Q: What does GGA-PBEsol give for cubic PbHfO3 in Pm-3m?
A: The formation energy is -2.63 eV/atom.

Q: What does TPSS give for tungsten mononitride in I4/mmm, no. 139?
A: The density of states within about 0.2 eV of the Fermi energy is 0.388 states/eV per atom and the average band velocity magnitude at E_F is 3.627 10⁵ m/s.

Q: What does PET-OMat-S (machine-learned potential) give for zinc thiogallate in Fd-3m, no. 227?
A: The volume per atom is 19.2 Å³/atom.

Q: What does PET-MAD-S 1.6 (machine-learned potential) give for palladium ditelluride in Pbca, no. 61 (1 GPa)?
A: The volume per atom is 24.9 Å³/atom.
Experiment gives PdTe2 (P-3m1) at ambient pressure a volume of 23.90 Å³/atom (113 K, diffraction).

Task: estimate the rev-vdW-DF2 result for orthorhombic germanium monosulfide ((100) biaxial strain, ε = -2.4%).
Answer: m_e* 0.24 mₑ

Task: estimate the GGA-PBEsol result for hexagonal tungsten trioxide in P6/mmm, no. 191.
Answer: lattice parameter a 7.379 Å, lattice parameter c 3.794 Å, ρ_calc 6.456 g/cm3, average nearest-neighbor distance 1.898 Å, min. O–1NN distance 1.897 Å and largest O–ligand distance in the first coordination shell 1.900 Å
Measurements on it find a = 7.298, c = 3.899 Å (diffraction). Measurements on WO3 (P21/c) find a density of 7.16 g/cm³.

Q: What does RPBE give for Co2PtNi9 in P4/mmm (remark: doubtful: it includes the strain energy of another functional's geometry)?
A: The formation energy is 0.02 eV/atom.

Task: estimate the rev-vdW-DF2 result for hexagonal GST in P-3m1, no. 164 (applied [11-20]–[0001] shear of +3.6%).
Answer: average nearest-neighbor distance 2.978 Å, min. Sb–1NN distance 2.995 Å and largest Sb–ligand distance in the first coordination shell 3.199 Å

Task: estimate the r²SCAN result for HgSnSeTe in Pmm2, no. 25 (uniaxial strain ∥ [010]: +3%) (remark: doubtful).
Answer: min. Se–1NN distance 2.725 Å

Q: What does GGA-PBEsol give for Al2PAs in R3m?
A: The low-frequency dielectric constant is 11.0.

Q: What does r2SCAN+rVV10 give for nickel selenide in P4/nmm, no. 129?
A: The ρ_calc is 6.490 g/cm3, the average nearest-neighbor distance is 2.332 Å, the lattice parameter a is 3.642 Å, the lattice parameter c is 5.310 Å and the avg. NN distance at the Ni site (8 neighbors) is 2.454 Å.
In experiments on NiSe (mäkinenite (γ), R3m), the density is 7.22 g/cm³ (calculated from X-ray cell).

Task: estimate the GGA-PBE result for HfPbS₃ in Pnma, no. 62 (uniaxial strain ∥ [010]: -1%).
Answer: largest S–ligand distance in the first coordination shell 2.725 Å and average lateral strain 0.288 %

Task: estimate the GGA-PBEsol result for La₂NP in R-3m, no. 166 ((0001) biaxial strain, ε = -1.5%) (remark: doubtful).
Answer: density of states within about 0.2 eV of the Fermi energy 0.160 states/eV per atom

Q: What does CHGNet 0.3.0+D3(BJ) (machine-learned potential) give for ordered In₀.₇₅Al₀.₂₅N in R3m, no. 160 ((0001) biaxial strain, ε = -0.8%)?
A: The volume per atom is 14.2 Å³/atom.

Q: What does GGA-PBE give for Zn₂MgO₃ in Cm, no. 8?
A: The min. O–1NN distance is 1.980 Å and the largest O–ligand distance in the first coordination shell is 2.021 Å.

Q: What does LDA give for Ca2TiCrO6 in P4/mmm?
A: The net magnetization is 0.20 Bohr magnetons per atom.